Computed values

Q: What does DFT (PBEsol) give for ordered BeSe0.5Te0.5 (I-42d, #122) (+2.25% (100) biaxial strain)?
A: The static dielectric constant is 8.5.

Task: estimate the r2SCAN meta-GGA result for PbB2ZrS3O3 (P1, #1).
Answer: static dielectric constant 17.3

Q: What does r2SCAN+D4 give for ordered Mg0.5Cd0.5F2 (I41md, #109)?
A: The static dielectric constant is 6.7.

Q: What does r2SCAN meta-GGA give for ScBiSbInO6 (R3, #146) (under 8 GPa)?
A: The static dielectric constant is 28.3.

Q: What does r2SCAN meta-GGA give for NaCl-type barium oxide (under 4 GPa)?
A: The static dielectric constant is 42.2.
Measurements on BaO (Fm-3m) at ambient pressure find a static permittivity of 31.1 (two-terminal capacitance at 1 MHz).

Task: estimate the DFT (PBEsol) result for ordered CaAs0.25P2.75 (P1, #1) (+2% (100) biaxial strain) (remark: doubtful).
Answer: static dielectric constant 23.0

Q: What does DFT (PBEsol) give for Sr2HfPtO6 (C2/m, #12)?
A: The static dielectric constant is 19.1.

Q: What does DFT (PBEsol) give for ordered CaSn0.5Ge0.5Se2 (P2/m, #10) (-1.5% (001) biaxial strain) (remark: doubtful)?
A: The static dielectric constant is 46.9.